ScPtRhIn (space group F$\bar{4}$3m, cubic) by BEEF-vdW => electronic DOS in a window of about ±0.2 eV centered on the Fermi energy 0.766 states/eV per atom, mean Fermi velocity ⟨v$_{F}$⟩ 4.500 10⁵ m/s
NiAs-type NbS, +1% uniaxial deformation along [1$\bar{1}$00] by mBEEF => average volume per atom 15.3 Å³/atom; vs expt.: unstrained NbS (P63/mmc): volume 15.42 Å³/atom (diffraction)
Ba$_{4}$Sr$_{2}$Te$_{3}$S$_{3}$ (space group Cm, monoclinic) by HSE06 => calculated band gap 2.48 eV
Y4AgAl3 (space group I4/mmm) by HSE06 => electronic DOS in a window of about ±0.2 eV centered on the Fermi energy 0.407 states/eV per atom, VRH shear modulus G 34.73 GPa, Young's modulus E in the Hill approximation 88.86 GPa, elastic stiffness constant C$_{11}$ 127.8 GPa, elastic stiffness constant C$_{12}$ 12.35 GPa, elastic stiffness constant C$_{13}$ 60.59 GPa
TlSnF$_{3}$ (space group R$\bar{3}$, rhombohedral) by rVV10 (remark: without LO-TO splitting) => ω$_{max}$(Γ) 376 cm-1
Hf$_{2}$V$_{3}$Cr (space group R$\bar{3}$m, rhombohedral) by HSE06 => electronic DOS in a window of about ±0.2 eV centered on the Fermi energy 0.715 states/eV per atom
ZnSe (space group P6$_{3}$/mmc, hexagonal) by LDA => average volume per atom 17.8 Å³/atom; vs expt.: ZnSe (F-43m): volume 22.76 Å³/atom (diffraction)
wurtzite SiC, +0.8% isotropic strain within the (11$\bar{2}$0) plane by r2SCAN0 => calculated E$_{g}$ (direct) 6.108 eV; vs expt.: unstrained SiC (cubic, F-43m): smallest direct gap 6.0 eV (300 K)